Calculated properties

We ran PET-MAD-S 1.6 (machine-learned potential) on Mg2In2O5 (space group #160) (+1.5% uniaxial strain along [0001]) and found that its energy relative to the unstrained cell is 1.575 meV/atom and its uniaxial stress, positive in tension is 2.627 GPa. When Hf2N (space group P-3m1) is calculated with DFT-PBEsol, the phonon-limited resistivity at 300 K is 43.4 μΩ cm. We ran HISS on Cd2Zn2SeS3 (space group C2) (remark: without LO-TO splitting) and found that its highest zone-center phonon frequency is 314 cm-1. When ZrIrCuIn (space group #216) is calculated with DFT (r2SCAN) (remark: without LO-TO splitting), the highest zone-center phonon frequency is 189 cm-1. When RbMgScCl6 (space group #149) is calculated with r2SCAN+rVV10 (remark: doubtful), the mean electron effective mass is 4.97 m_e. When ZnB2GeO6 (space group R-3) is calculated with B3LYP, the bulk modulus is 169 GPa. We ran DFT-PBEsol on K2TlVSe4 (space group #121) and found that its volume is 29.2 Å³/atom. We ran DFT-PBEsol on Li2CrInO4 (space group #12) and found that its mean distance from the Li site to its 2 nearest neighbours is 2.147 Å. We ran PET-OMat-S (machine-learned potential) on In2GaPSb2 (space group P3m1) and found that its formation energy is -0.12 eV/atom. We ran HSE03+SOC on CaLaZnCu (space group #156) and found that its density of states within about 0.2 eV of the Fermi level is 0.778 states/eV per atom. We ran PET-OMat-S (machine-learned potential) on Ta10VMo (space group C2/m) (remark: without LO-TO splitting) and found that its highest zone-center phonon frequency is 202 cm-1. When SmOsGe3 (space group #107) is calculated with DFT-PBEsol, the density of states within about 0.2 eV of the Fermi level is 2.253 states/eV per atom, the spin polarisation near the Fermi level is 82.14 % and the largest spin moment on one atom is 5.530 μB. When Si7C (space group #38) (-3% biaxial strain in the (010) plane) is calculated with GFN1-xTB (tight binding), the density of states within about 0.2 eV of the Fermi level is 0.187 states/eV per atom, the energy relative to the unstrained cell is 17.65 meV/atom and the mean in-plane stress, positive in tension is -4.833 GPa. We ran DFT-PBEsol on ZrVC (space group #12) (on the lattice of ZrTiC) and found that its electron-phonon coupling constant λ is 0.393 and its electrons' mean free path at 300 K is 3.149 nm. When Ba2V3O9 (space group #4) (+0.5% biaxial strain in the (001) plane) is calculated with DFT-PBEsol, the largest spin moment on one atom is 0.713 μB, the energy relative to the unstrained cell is 0.274 meV/atom and the mean in-plane stress, positive in tension is 0.582 GPa. When LaScO2 (space group #166) (at 12 GPa) is calculated with DFT (r2SCAN) (remark: without LO-TO splitting), the highest zone-center phonon frequency is 665 cm-1. We ran PET-OMAD-S (machine-learned potential) on MgZn2Se3 (space group #156) and found that its elastic constant C44 is 17.65 GPa, its Poisson's ratio (Hill average) is 0.328, its longitudinal speed of sound in a polycrystal is 4.288 km/s, its transverse speed of sound in a polycrystal is 2.171 km/s and its elastic Debye temperature is 252.6 K. When Rh2AuAl (space group #123) is calculated with DFT-PBEsol, the density of states within about 0.2 eV of the Fermi level is 0.931 states/eV per atom and the mean Fermi velocity is 3.049 10⁵ m/s. When NaInZrF6 (space group P312) is calculated with DFT-PBEsol, the elastic constant C13 is 15.38 GPa, the elastic constant C33 is 20.66 GPa, the elastic constant C44 is 8.32 GPa, the Poisson's ratio (Hill average) is 0.344, the longitudinal speed of sound in a polycrystal is 3.052 km/s and the transverse speed of sound in a polycrystal is 1.490 km/s. When Zn6SeS5 (space group P-62m) is calculated with HSEsol, the calculated band gap is 1.15 eV. When HfRhCuZn (space group #119) is calculated with DFT-PBEsol, the density of states within about 0.2 eV of the Fermi level is 0.409 states/eV per atom, the mean Fermi velocity is 2.464 10⁵ m/s, the shear modulus (Hill average) is 39.72 GPa, the Young's modulus (Hill average) is 110.5 GPa, the elastic constant C11 is 180.1 GPa and the elastic constant C12 is 165.9 GPa. We ran r2SCAN+D3(BJ) on ordered SnS1.5Se0.5 (space group #2) and found that its lowest optical phonon at the zone centre (negative if imaginary) is 69.30 cm⁻¹. When Ga2S5 (space group #87) is calculated with DFT (r2SCAN), the volume is 21.2 Å³/atom. When CuSeO3 (space group #11) (on the lattice of AgSeO3) is calculated with hybrid DFT (HSE06), the largest spin moment on one atom is 0.688 μB. Experiment gives unstrained CuSeO3 (monoclinic, P21/c) an ordered moment of 0.73 μB (for Cu, 1.5 K, neutron diffraction).